{"formula": "TiV2O6", "sg": "P42/mnm", "xc": "DFT-HSE06", "V/N [Å^3/atom]": 9.9}
{"formula": "CoAl2", "sg": "Fd-3m, cubic", "xc": "DFT-r2SCAN", "magnetic moment [μB/atom]": 0.00}
{"formula": "Ba3Cr2MoO9", "sg": "P63/mmc", "xc": "PBEsol+DMFT at 600 K", "spectral weight on magnetic ions normalised to the total at the poorer edge of the DMFT energy gap, assigned 0 if there is no gap or a broad band sets it [%]": 5}
{"formula": "ordered ScIn0.5Al0.5", "sg": "P4/mmm, tetragonal", "xc": "DFT-r2SCAN", "magnetic moment [μB/atom]": 0.00}
{"formula": "NaPt3O6", "sg": "Cmmm, orthorhombic", "xc": "DFT-r2SCAN", "mass density [g/cc]": 10.12, "energy above the convex hull of competing phases [meV per atom]": -21, "cohesive energy [eV atom⁻¹]": 4.38, "N(E_F) [per eV per atom]": 0.16}
{"formula": "K3HSe2O8", "sg": "C2/c, monoclinic", "xc": "diffusion Monte Carlo on cohesion (with LDA's fixed nodes)", "E_coh (DMC) [eV atom⁻¹]": 3.70}
{"formula": "Th2TcAl3", "sg": "P63/mmc, hexagonal", "case": "compare: mixture", "xc": "LDA against the same mixture relaxed again", "LDA energy relative to the mixture of competing phases [meV per atom]": -33}
{"formula": "CuCdP", "sg": "F-43m", "xc": "DFT-r2SCAN", "G-modulus [GPa]": 13, "Young's modulus [GPa]": 36}
{"formula": "AuGa", "sg": "Pnma, orthorhombic", "case": "(110) surface", "xc": "DFT-PBEsol", "specific surface energy [J m⁻²]": 0.94}
{"formula": "Ba4Ir2O9", "sg": "P63/mmc", "case": "double counting: following, bands: r2scan, kelvin: 600", "xc": "r²SCAN+DMFT at 600 K, paramagnetic", "E_g (DMFT, paramagnetic) [eV]": 0.0, "DMFT persistent local moment [μB]": 0.70, "DMFT local moment μ_loc (instantaneous) [μB]": 1.549}
{"formula": "Hf3NbCo8", "sg": "R3m, rhombohedral", "xc": "DFT-r2SCAN", "V/N [Å^3/atom]": 13.5}
{"formula": "Ag2SnSeS2", "sg": "Cmc21, orthorhombic", "xc": "DFT-HSE06", "calculated minimum vertical gap between the valence and conduction bands [eV]": 1.04, "calculated E_g (with SOC) [eV]": 1.03}
{"formula": "HfFe3B2", "sg": "P6/mmm, hexagonal", "xc": "DFT-r2SCAN", "E_f [eV atom⁻¹]": -0.32}
{"formula": "NaBiTi2O6", "sg": "R3, rhombohedral", "xc": "DFT-r2SCAN", "G-modulus [GPa]": 46, "Young's modulus [GPa]": 122}
{"formula": "ordered MgTe0.5Se0.5", "sg": "R3m, rhombohedral", "xc": "diffusion Monte Carlo on cohesion (with LDA's fixed nodes)", "E_coh (DMC) [eV atom⁻¹]": 3.31}
{"formula": "BaGe2", "sg": "Pnma", "xc": "DFT-HSE06", "calculated electronic band gap [eV]": 1.04, "experiment": "band gap 1.0 eV (orthorhombic)"}
{"formula": "FeGaSn", "sg": "Fddd, orthorhombic", "xc": "DFT-r2SCAN", "maximum magnetic moment on an individual atom [μB]": 2.52, "volume magnetization μ_0M [T]": 0.49, "absolute value of the spin polarization at E_F [%]": 7, "energy of the lowest non-ferromagnetic order relative to the ferromagnetic state [meV per magnetic atom]": 57}
{"formula": "NiSO4", "sg": "Cmcm", "xc": "r²SCAN+U", "G-modulus [GPa]": 59, "Young's modulus [GPa]": 146}
{"formula": "Ca2ZrSi4O12", "sg": "P21/m", "xc": "DFT-r2SCAN", "mass density [g/cc]": 3.09, "energy above the convex hull of competing phases [meV per atom]": 12, "cohesive energy [eV atom⁻¹]": 6.57}
{"formula": "Mg6VO8", "sg": "Fm-3m, cubic", "xc": "DFT-HSE06", "maximum magnetic moment on an individual atom [μB]": 0.78, "volume magnetization μ_0M [T]": 0.00, "energy of the lowest non-ferromagnetic order relative to the ferromagnetic state [meV per magnetic atom]": -1}
{"formula": "AlCrF6", "sg": "Fm-3m, cubic", "xc": "r²SCAN+U", "V/N [Å^3/atom]": 12.7}
{"formula": "Fe3Al2Si4", "sg": "Cmcm, orthorhombic", "case": "(023) surface, spin-paired calculation", "xc": "DFT-r2SCAN", "specific surface energy [J m⁻²]": 2.10}
{"formula": "L12 MnZn3", "sg": "Pm-3m", "xc": "DFT-r2SCAN", "magnetic moment [μB/atom]": 0.00}
{"formula": "ordered Ga0.5Al0.5N", "sg": "P3m1, trigonal", "xc": "DFT-r2SCAN", "mass density [g/cc]": 4.75, "energy above the convex hull of competing phases [meV per atom]": 8, "cohesive energy [eV atom⁻¹]": 5.14}
{"formula": "Sr2Cu(BO3)2", "sg": "P21/c, monoclinic", "xc": "r²SCAN+U", "remark": "the magnetic order is undecided", "magnetic moment [μB/atom]": 0.09}
{"formula": "MnRhAs", "sg": "P-62m, hexagonal", "xc": "DFT-r2SCAN", "maximum magnetic moment on an individual atom [μB]": 3.94, "volume magnetization μ_0M [T]": 0.00, "absolute value of the spin polarization at E_F [%]": 0.00, "energy of the lowest non-ferromagnetic order relative to the ferromagnetic state [meV per magnetic atom]": -15, "experiment": "ordered moment 3.55 μB (for Mn, roughly, at 6 K, by neutron diffraction)"}
{"formula": "Cs2Cu3NiF10", "sg": "P-1, triclinic", "xc": "DFT (HSE06)", "E_g (HSE06 starting point for G₀W₀) [eV]": 4.23}
{"formula": "fluorite-type RaF2", "case": "(331) surface", "xc": "DFT-r2SCAN", "specific surface energy [J m⁻²]": 0.41}
{"formula": "MnCo4Pb6", "sg": "Cm, monoclinic", "case": "(001) surface", "xc": "DFT-r2SCAN", "remark": "perhaps lowered by a distortion", "specific surface energy [J m⁻²]": 0.35}
{"formula": "CeNd2Os2", "sg": "Immm, orthorhombic", "xc": "DFT-r2SCAN", "G-modulus [GPa]": 33, "Young's modulus [GPa]": 89}
{"formula": "BeZnSi2P4", "sg": "I-4, tetragonal", "xc": "DFT-HSE06", "calculated minimum vertical gap between the valence and conduction bands [eV]": 1.97}
{"formula": "MoC", "sg": "F-43m", "case": "type: rock salt", "xc": "DFT-r2SCAN", "energy of the rocksalt phase relative to this phase [meV per atom]": -262}